Simulation summary

[DFT (PBEsol)] beta-gallium mononitride: Hill shear modulus = 103.7 GPa, Young's modulus (Voigt–Reuss–Hill average) = 262.1 GPa, elastic stiffness c11 = 265.4 GPa, elastic stiffness c12 = 144.5 GPa, elastic stiffness c44 = 148.9 GPa [expt.: C11 = 285 GPa (4.7 K, picosecond acoustics); GaN (F-43m): Young's modulus = 293 GPa (film, Berkovich nanoindentation), C12 = 149 GPa (film, 515 nm, 295 K, surface Brillouin scattering), C44 = 157.7 GPa (film, 515 nm, 295 K, surface Brillouin scattering); GaN (P63mc): shear modulus = 118 GPa]
[rev-vdW-DF2] beta-GaSe (P63/mmc): Hill shear modulus = 17.97 GPa, Young's modulus (Voigt–Reuss–Hill average) = 44.74 GPa, elastic stiffness c11 = 90.11 GPa, elastic stiffness c12 = 23.06 GPa, elastic stiffness c13 = 9.15 GPa
[PET-OMat-S (machine-learned potential)] NaSmS2 (P4/mmm): Hill shear modulus = 33.52 GPa, Young's modulus (Voigt–Reuss–Hill average) = 84.85 GPa, elastic stiffness c11 = 96.37 GPa, elastic stiffness c12 = 44.53 GPa, elastic stiffness c13 = 21.94 GPa, elastic stiffness c33 = 183.6 GPa
[SevenNet-0 (machine-learned potential)] TiWO5 (Pmc21): Hill shear modulus = 15.80 GPa, Young's modulus (Voigt–Reuss–Hill average) = 34.99 GPa, ν_H = 0.107, longitudinal sound speed in the polycrystalline material = 2.876 km s⁻¹, shear sound speed (polycrystalline) = 1.907 km s⁻¹, Debye temperature from elastic constants = 241.5 K